First-principles data

At the rev-vdW-DF2 level, AlNi2Sc (space group P6_3/mmc, No. 194) shows a mean atomic volume of 14.4 A^3/atom. According to HISS, Sc2SeS (space group R-3m, No. 166) has a mean atomic volume of 18.7 A^3/atom. According to OFR2, CuZn2Ge (space group P63/mmc) (on the lattice of IrZn2Ge) has a density of electronic states g(E) within roughly 0.2 eV on either side of the Fermi level of 0.316 states/eV per atom. According to DFT-PBEsol, NiPt2Mg (space group Cmmm, No. 65) (strained +2.25% in shear between [010] and [100]) (remark: without LO-TO splitting) has a maximum zone-center phonon frequency (no LO-TO splitting) of 345 1/cm. At the AM05 level, Ba2H3Br (space group P-3m1, No. 164) (remark: without LO-TO splitting) shows a maximum zone-center phonon frequency (no LO-TO splitting) of 875 1/cm. According to DFT-HSE06, MnP-type WP ((010) biaxial strain, ε = +1%) (remark: without LO-TO splitting) has a maximum zone-center phonon frequency (no LO-TO splitting) of 427 1/cm. At the PBE0-1/3 level, Cs2KIrBr6 (space group Fm-3m) shows a calculated E_gap of 4.56 eV. According to DFT-HSE06, Ag2BeI4 (space group I-42m, No. 121) has a formation energy from the elements of -0.60 eV/atom. At the HISS level, AlAg2 (space group P2_1/m, No. 11) (remark: without LO-TO splitting) shows a maximum zone-center phonon frequency (no LO-TO splitting) of 260 1/cm. According to optB88-vdW, Ga5NAs4 (space group I-4, No. 82) has a calculated direct band gap of 0.222 eV. According to N12, InAl3P3Bi (space group P3m1, No. 156) has a mean atomic volume of 23.5 A^3/atom. According to DFT-r2SCAN, BiAgCa (space group P6_3mc, No. 186) has an a of 4.850 Å, a cell length c of 7.837 Å, a ρ_calc of 7.425 g/cm³ and a mean distance to the closest neighbouring atom of 2.989 Å. In the lab, it shows a = 4.802, c = 7.826 Å (powder XRD). According to r²SCAN+rVV10, Mg3Zn3Se4Te2 (space group P3m1) has a formation energy from the elements of -1.01 eV/atom. According to DFT-PBEsol, CuAg2SbSe4 (space group I-42m, No. 121) has a mean atomic volume of 25.0 A^3/atom. According to rev-vdW-DF2, In2Ga2AsSb3 (space group Pmm2) (-1% biaxial strain in the (100) plane) has an E_strain of 1.588 meV/atom and an average in-plane stress (tensile positive) of -0.839 GPa. According to DFT (LDA), Ta2ZrSiC2 (space group P6_3mc, No. 186) (remark: doubtful: it includes the strain energy of another functional's geometry) has a formation energy from the elements of -0.72 eV/atom.